First-principles data

Formula & Space group & System & Theory & Remark & Result & measured \\
\hline
(100)-oriented B19 MoIr surface & - & 11.1 Å thin film & DFT (r2SCAN) & - & DOS within ~0.2 eV of E$_{F}$ 0.823 states/eV per atom & - \\
Ga2AlSb3 & Imm2 & (100) surface, 4.4 Å film & HSE06@PBE & - & CBM depth below vacuum 3.57 eV & - \\
zinc-blende GaSb & F-43m & - & PET-OMat-S (machine-learned potential) & - & Voigt–Reuss–Hill shear modulus 30.28 GPa; isotropic Young's modulus in the Voigt–Reuss–Hill (VRH) scheme 74.37 GPa; c$_{11}$ 74.32 GPa; c$_{12}$ 31.19 GPa; c$_{44}$ 38.02 GPa; ν$_{VRH}$ 0.228 & shear modulus = 35.4 GPa (zincblende, isotropic polycrystal average), Young's modulus = 88 GPa (zincblende, isotropic polycrystal average), C11 = 88.4 GPa (at 298 K, from ultrasonic wave velocities), C12 = 40.27 GPa (zinc blende, 300 K), C44 = 43.2 GPa (zinc blende, 300 K), Poisson's ratio = 0.3 (sphalerite) \\
(100)-oriented ordered PtGe$_{0.5}$Si$_{0.5}$ surface & Pmn2$_{1}$, No. 31 & 3.7 Å thin film & DFT-PBE & - & ⟨d$_{NN}$⟩ 2.464 Å; vertical distance between the film's topmost and bottommost nuclei 3.007 Å; min. internuclear distance 2.426 Å & - \\
Ba$_{2}$AlNbO$_{6}$ & P4/mmm, No. 123 & - & DFT-PBEsol & doubtful & reciprocal of the direction-averaged inverse hole effective mass 1.443 m_e & - \\
CoFe & Cmmm, No. 65 & - & DFT-PBEsol & - & DOS within ~0.2 eV of E$_{F}$ 0.858 states/eV per atom; average electron speed at the Fermi level 3.611 10⁵ m/s; spin polarisation in the vicinity of the Fermi level -64.35 %; largest single-site spin moment (m$_{max}$) 2.579 μ_B & CoFe (Pm-3m): ordered moment = 2.8 μB (for Fe, ordered alloy, approximate, neutron diffraction and magnetization) \\
TiSnS$_{2}$Se$_{2}$ & Cm, No. 8 & sheet, 1L & r2SCAN+D3(BJ) & - & calculated energy band gap 0.00 eV & - \\
SnTi3O8 & P3m1 & - & DFT-PBE & - & ΔE$_{f}$ -2.52 eV atom⁻¹ & - \\
ordered Ga$_{0.5}$Al$_{0.5}$N & P3m1, No. 156 & - & SCAN & - & calculated energy band gap 3.47 eV & - \\
Li$_{8}$Ge$_{2}$SO$_{7}$ & Pm, No. 6 & - & DFT-PBE & - & mean atomic volume 10.9 Å³ per atom & - \\
Al2Se3 & Cc & neutral Se vacancy (site 3 of 3), 30-atom cell & DFT-PBEsol & - & calculated largest gap near E$_{F}$ 1.891 eV; calculated energy gap between occupied and unoccupied states 1.891 eV & undoped Al2Se3 (α, monoclinic, Cc): band gap = 3.1 eV \\
SnSi$_{2}$O$_{6}$ & C2, No. 5 & neutral vacancy on the Sn sublattice, 36-site supercell & DFT-PBEsol & - & average displacement of first-nearest-neighbor atoms away from the defect site 0.047 Å; largest host-atom relaxation distance 0.279 Å & - \\